Calculations on GaTiZr4 (P4/mmm) with DFT-PBEsol yield a mean density of states in a window of roughly ±0.2 eV centred on EF of 1.093 states/eV per atom, a GH of 34.13 GPa, an isotropic Young's modulus in the Voigt–Reuss–Hill (VRH) scheme of 92.47 GPa, an elastic modulus C11 of 158.6 GPa, an elastic modulus C12 of 61.69 GPa and an elastic modulus C13 of 94.73 GPa.
With DFT-PBEsol, we obtain for VH4O2Cl2 (C2/m) (remark: not the ground state) a maximum atom-resolved spin moment of 2.304 μ_B.
Calculations on Ca3N2 (R-3c) with DFT (LDA) yield a calculated direct band gap of 0.980 eV. As measured, Ca3N2 (α, anti-bixbyite, Ia-3) has a band gap of 1.55 eV.
With SevenNet-0 (machine-learned potential), we obtain for MgGa2Se4 (I-4) an atomic volume of 26.2 Å³ per atom.
With hybrid DFT (HSE06), we obtain for ordered In0.25Ga0.75P0.75As0.25 (Amm2) (-1% uniaxial strain along [001]) a lattice parameter a of 3.988 Å, a lattice parameter b of 7.989 Å, a unit cell dimension c of 11.16 Å, a density ρ of 4.594 g/cm^3, an avg. NN distance rNN of 2.394 Å and a minimum distance from As to its nearest neighbors of 2.466 Å.
With DD-RSH-CAM, we obtain for CuBiO2 (P63/mmc) a calculated direct band gap of 3.424 eV.
With DFT (LDA), we obtain for TlKRb2Cl4 (P2/m) a static dielectric constant of 7.2.
Calculations on Na2PtSe2 (Cmc21) (-1.2% uniaxial strain along [010]) with hybrid DFT (HSE06) (remark: without LO-TO splitting) yield a highest-frequency Γ mode without LO–TO splitting of 229 1/cm.
Calculations on AlSc3N (P63/mmc) with MACE-MPA-0 (machine-learned potential) yield an atomic volume of 17.9 Å³ per atom.
With r²SCAN+rVV10, we obtain for PtSiS3 (C2/m) a mean distance between the platinum site and the 4 closest atoms of 2.322 Å.
With DFT (LDA), we obtain for AlGa7N5As3 (P3m1) (remark: doubtful: it includes the strain energy of another functional's geometry) a formation enthalpy of -0.37 eV per atom.
Calculations on PdHf3 (P4/mmm) with optPBE-vdW yield a formation enthalpy of -0.37 eV per atom.
With DFT-PBEsol, we obtain for PtCo3Ca2 (R-3m) a B0 of 112 GPa.
Calculations on WTiTa2C3 (R3m) with DFT-PBEsol yield a ρ(300 K) of 73.8 μΩ cm.
Calculations on NbHfN2 (Pmm2) with PBEsol+DMFT yield a long-time d-shell moment in the paramagnet (maximum over sites) of 0.127 μ_B, a largest unscreened (instantaneous) d-shell local moment of 1.579 μ_B and a mass enhancement factor of 1.078.
Calculations on Zr3N4 (R-3m) (-0.8% biaxial strain in the (0001) plane) with DFT (r2SCAN) yield an atomic volume of 12.2 Å³ per atom. When unstrained Zr3N4 (I-43d) is measured, the volume is 10.94 Å³/atom (diffraction).
Calculations on Ag2AlGaS4 (I-4) with DFT-PBEsol yield a polycrystalline P-wave velocity of 4.815 km s⁻¹, a polycrystalline transverse sound velocity of 2.201 km s⁻¹ and a θD from the mean sound velocity of 268.6 K.
With DFT (LDA), we obtain for AlPdRuMn (F-43m) (remark: not the ground state) a mean density of states in a window of roughly ±0.2 eV centred on EF of 0.598 states/eV per atom, an average electron speed at the Fermi level of 1.779 10⁵ m/s, a spin polarization near the Fermi level of 78.55 % and a maximum atom-resolved spin moment of 3.399 μ_B.
Calculations on HfSnS2Te2 (P3m1) with r²SCAN+D3(BJ) yield a lowest zone-center optical phonon frequency (negative if imaginary) of 22.48 1/cm.
Calculations on V2Mg3O8 (R-3m) with r²SCAN+rVV10 yield an atomic volume of 10.8 Å³ per atom.
Calculations on HgPb3S2Te2 (P3m1) with DFT (LDA) yield an elastic modulus C11 of 40.78 GPa, an elastic modulus C12 of 40.62 GPa, an elastic modulus C13 of 21.12 GPa, an elastic modulus C33 of 33.69 GPa and an elastic modulus C44 of 0.86 GPa.
Calculations on ordered Hg0.25Zn0.75Se0.5Te0.5 (P3m1) (+1.5% uniaxial strain along [11-20]) with DFT-PBEsol yield an E_strained − E_unstrained of 0.886 meV per atom and an axial stress under uniaxial loading (tensile positive) of 0.753 GPa.
With vdW-DF-C09, we obtain for Al4Ir6VTa (I4/mmm) a mean density of states in a window of roughly ±0.4 eV centred on EF of 0.382 states/eV per atom.
Calculations on LuO3 (Cmcm) (+1% biaxial strain in the (001) plane) with DFT (r2SCAN) yield an atomic volume of 11.4 Å³ per atom.
Calculations on Rh2Sb (Fm-3m) with hybrid DFT (HSE06) yield a mean density of states in a window of roughly ±0.2 eV centred on EF of 0.308 states/eV per atom and an average electron speed at the Fermi level of 9.841 10⁵ m/s.
Calculations on ordered Al2Sb0.5As0.5Bi (I-4) with hybrid DFT (HSE06) yield a formation enthalpy of -0.22 eV per atom.
Calculations on InRu2Y3 (P4/mmm) (+1% biaxial strain in the (110) plane) with hybrid DFT (HSE06) (remark: without LO-TO splitting) yield a highest-frequency Γ mode without LO–TO splitting of 217 1/cm.
Calculations on SnGaAg2Sr (Imm2) with r²SCAN+D3(BJ) yield a mean density of states in a window of roughly ±0.2 eV centred on EF of 0.446 states/eV per atom.
With SevenNet-l3i5 (machine-learned potential), we obtain for Gd6TeO12 (R-3) a lowest zone-center optical phonon frequency (negative if imaginary) of 81.39 1/cm.
Calculations on BiCaAsO6 (P312) with hybrid DFT (HSE06) (remark: doubtful: it includes the strain energy of another functional's geometry) yield a formation enthalpy of -1.53 eV per atom.
With optB88-vdW, we obtain for ZnZr2Ge (P4/mmm) (remark: doubtful: it includes the strain energy of another functional's geometry) a formation enthalpy of -0.35 eV per atom.
Calculations on Lu2Ba3O6 (I4/mmm) with DFT (LDA) yield an atomic volume of 17.1 Å³ per atom.